Calculated properties

At the r2SCAN level, rock-salt VN (Fm-3m, cubic) shows a largest local moment of 1.05 Bohr magnetons, a volume magnetization μ_0M of 0.00 T, an absolute spin polarisation at the Fermi level of 0.0 % and a min(E_non-FM) − E_FM of -141.1 meV per magnetic atom.
At the r2SCAN level, Zr3FeAl3Si2 (P-62m) shows a largest local moment of 1.36 Bohr magnetons, a volume magnetization μ_0M of 0.00 T, an absolute spin polarisation at the Fermi level of 0.0 % and a min(E_non-FM) − E_FM of -22 meV per magnetic atom.
At the r2SCAN+rVV10 level, BaFeCu₅Sb₂ (P4/mmm, tetragonal) shows a largest local moment of 2.95 Bohr magnetons, a volume magnetization μ_0M of 0.00 T, an absolute spin polarisation at the Fermi level of 0.0 % and a min(E_non-FM) − E_FM of -51 meV per magnetic atom.
At the r2SCAN+U level, Li2Ag2Cr5O10 (P-3m1) (remark: the magnetic order is undecided) shows a largest local moment of 2.44 Bohr magnetons, a volume magnetization μ_0M of 0.47 T, an absolute spin polarisation at the Fermi level of 85 % and a min(E_non-FM) − E_FM of -2 meV per magnetic atom.
At the r2SCAN+rVV10 level, KTi₃Cl₆ (C2/m, monoclinic) (remark: the magnetic order is undecided) shows a largest local moment of 1.55 Bohr magnetons, a volume magnetization μ_0M of 0.00 T and a min(E_non-FM) − E_FM of -109.4 meV per magnetic atom.
At the HSE06 level, Ag₃F₈ (P-1, triclinic) shows a largest local moment of 0.63 Bohr magnetons and a volume magnetization μ_0M of 0.00 T.
According to r2SCAN, Sc₄OsC₄ (Pmmm, orthorhombic) has a largest local moment of 0.16 Bohr magnetons, a volume magnetization μ_0M of 0.10 T, an absolute spin polarisation at the Fermi level of 17 % and a min(E_non-FM) − E_FM of 18 meV per magnetic atom.
According to r2SCAN, URuP (Pnma, orthorhombic) has a largest local moment of 1.98 Bohr magnetons, a volume magnetization μ_0M of 0.00 T, an absolute spin polarisation at the Fermi level of 0.0 % and a min(E_non-FM) − E_FM of -25 meV per magnetic atom.
According to r2SCAN, La₅Co₃Te₄ (R-3m, rhombohedral) has a largest local moment of 1.41 Bohr magnetons, a volume magnetization μ_0M of 0.08 T, an absolute spin polarisation at the Fermi level of 18 % and a min(E_non-FM) − E_FM of 1 meV per magnetic atom.
At the r2SCAN+rVV10 level, CuICl (P21/c) shows a largest local moment of 0.44 Bohr magnetons, a volume magnetization μ_0M of 0.00 T and a min(E_non-FM) − E_FM of -30 meV per magnetic atom.
According to r2SCAN+U, FeTiO₃ (Cc, monoclinic) has a largest local moment of 3.40 Bohr magnetons, a volume magnetization μ_0M of 0.00 T and a min(E_non-FM) − E_FM of -23 meV per magnetic atom. Experiment gives FeTiO3 (R-3) an ordered moment of 4 μB (for Fe, approximate, neutron diffraction).
According to r2SCAN, HfRhIn (F-43m, cubic) has a largest local moment of 0.19 Bohr magnetons, a volume magnetization μ_0M of 0.13 T, an absolute spin polarisation at the Fermi level of 56 % and a min(E_non-FM) − E_FM of 15 meV per magnetic atom.
At the r2SCAN level, Cm₂Ti₂O₇ (Fd-3m, cubic) shows a largest local moment of 6.25 Bohr magnetons, a volume magnetization μ_0M of 0.00 T and a min(E_non-FM) − E_FM of -23 meV per magnetic atom.
According to r2SCAN, LiVF₃ (R-3m, rhombohedral) has a largest local moment of 2.59 Bohr magnetons, a volume magnetization μ_0M of 0.00 T and a min(E_non-FM) − E_FM of -16 meV per magnetic atom.
According to r2SCAN+U, Fe₅(OH)₃F₇ (P1, triclinic) has a largest local moment of 3.49 Bohr magnetons, a volume magnetization μ_0M of 0.24 T and a min(E_non-FM) − E_FM of -16 meV per magnetic atom.
At the r2SCAN+rVV10 level, CrSnF₈ (Cmmm, orthorhombic) (remark: the magnetic order is undecided) shows a largest local moment of 1.59 Bohr magnetons, a volume magnetization μ_0M of 0.20 T and a min(E_non-FM) − E_FM of 0.0 meV per magnetic atom.
At the r2SCAN+U level, Na5Co3O8 (P1) shows a largest local moment of 2.77 Bohr magnetons, a volume magnetization μ_0M of 0.14 T and a min(E_non-FM) − E_FM of -25 meV per magnetic atom.
At the r2SCAN+U level, Rb₃CrCl₅ (C2/c, monoclinic) (remark: the magnetic order is undecided) shows a largest local moment of 3.41 Bohr magnetons, a volume magnetization μ_0M of 0.17 T and a min(E_non-FM) − E_FM of 0.0 meV per magnetic atom.
At the r2SCAN level, Sr₂Cr₃As₂O₂ (I4/mmm, tetragonal) shows a largest local moment of 3.13 Bohr magnetons, a volume magnetization μ_0M of 0.00 T, an absolute spin polarisation at the Fermi level of 0.0 % and a min(E_non-FM) − E_FM of -205 meV per magnetic atom. Experimentally, it has an ordered moment of 3.1 μB (for Cr, 4 K, neutron powder diffraction).
According to HSE06, Fe₂O₃ (C2/m, monoclinic) has a largest local moment of 3.96 Bohr magnetons, a volume magnetization μ_0M of 0.00 T and a min(E_non-FM) − E_FM of -245 meV per magnetic atom. As measured, Fe2O3 (α, corundum, R-3c) has an ordered moment of 5 μB (for Fe). As measured, Fe2O3 (γ, cubic spinel structure, Fd-3m) has a saturation magnetisation of 0.503 T (powder).
At the r2SCAN level, Li₃EuCu₅ (R-3m, rhombohedral) shows a largest local moment of 6.73 Bohr magnetons, a volume magnetization μ_0M of 0.61 T, an absolute spin polarisation at the Fermi level of 30 % and a min(E_non-FM) − E_FM of 0.0 meV per magnetic atom.
According to r2SCAN, Mn3FeAs2 (P-4m2) has a largest local moment of 3.94 Bohr magnetons, a volume magnetization μ_0M of 0.00 T, an absolute spin polarisation at the Fermi level of 0.0 % and a min(E_non-FM) − E_FM of -145 meV per magnetic atom.
At the r2SCAN+rVV10 level, LiNbO3-type FeScO₃ shows a largest local moment of 3.75 Bohr magnetons, a volume magnetization μ_0M of 0.00 T and a min(E_non-FM) − E_FM of -244 meV per magnetic atom. As measured, FeScO3 (R3c) has an ordered moment of 3.71 μB (for Fe, 5 K, neutron powder diffraction).
According to r2SCAN, AgNi2Cl7 (P-3) has a largest local moment of 1.58 Bohr magnetons, a volume magnetization μ_0M of 0.10 T and a min(E_non-FM) − E_FM of -7 meV per magnetic atom.